CsCl-type CsBr: theory against experiment

Lattice constant a
- calculated, HSE06: 4.357 Å
- calculated, PBE: 4.392 Å
- calculated, RPBE: 4.578 Å
- calculated, optB88-vdW: 4.279 Å
- calculated, BEEF-vdW: 4.459 Å
- calculated, PBE0: 4.351 Å
- calculated, r2SCAN0: 4.31 Å
- calculated, vdW-DF3-opt2: 4.248 Å
- calculated, optB86b-vdW: 4.263 Å
- calculated, r2SCAN+D3: 4.285 Å
- calculated, PBEsol: 4.247 Å
- calculated, LAK: 4.321 Å
- calculated, LDA: 4.14 Å
- calculated, r2SCAN: 4.325 Å
- expt.: 4.296 Å (CsCl type)
- expt.: 4.29 Å (CsCl type (B2), 298 K)
- expt.: 4.287 Å (CsCl type, 288 K)

Highest zone-center phonon (calculated without LO-TO splitting)
- calculated, revPBE: 39.1 cm⁻¹
- calculated, optB88-vdW: 75.5 cm⁻¹
- calculated, LDA: 81.93 cm⁻¹
- calculated, vdW-DF-cx: 74.5 cm⁻¹
- calculated, PBEsol: 69.07 cm⁻¹
- calculated, RPBE: 36.6 cm⁻¹
- calculated, PBE: 55.05 cm⁻¹
- calculated, HSE06: 59.2 cm⁻¹
- calculated, revTPSS: 64.3 cm⁻¹
- calculated, r2SCAN+D3(BJ): 78.43 cm⁻¹
- calculated, r2SCAN: 70.66 cm⁻¹
- calculated, r2SCAN-L: 70.2 cm⁻¹
- calculated, r2SCAN+D4: 71.9 cm⁻¹
- calculated, PBE0: 60 cm⁻¹
- expt.: 76.39 cm⁻¹ (measured phonon dispersion)

Formation energy
- calculated, PBE: -1.837 eV/atom
- calculated, optB88-vdW: -1.929 eV/atom
- calculated, LAK: -2.034 eV/atom
- calculated, HSE06: -1.903 eV/atom
- calculated, MACE-MPA-0+D3(BJ) (machine-learned potential): -2.04 eV/atom
- calculated, revTPSS: -1.859 eV/atom
- calculated, LDA: -2.061 eV/atom
- calculated, AM05: -1.731 eV/atom
- calculated, SevenNet-0 (machine-learned potential): -1.859 eV/atom
- calculated, PBEsol: -1.909 eV/atom
- calculated, r2SCAN: -2.027 eV/atom
- calculated, PBE0: -1.921 eV/atom
- calculated, vdW-DF3-opt2: -1.865 eV/atom
- calculated, rVV10: -1.864 eV/atom
- expt.: -405.8 kJ/mol, or -2.103 eV/atom (formation enthalpy, 298 K)
- expt.: -400 kJ/mol, or -2.07 eV/atom (formation enthalpy, 298 K)